DFT results

cesium tetrachlorocuprate in Pnma by optB86b-vdW (remark: in its own antiferromagnetic order) => magnetic moment per atom 0.00 μ_B/atom; vs measured: Cs2CuCl4 (I4/mmm): saturation moment per atom = 0.1457 μB (along c, 2 K, magnetometry)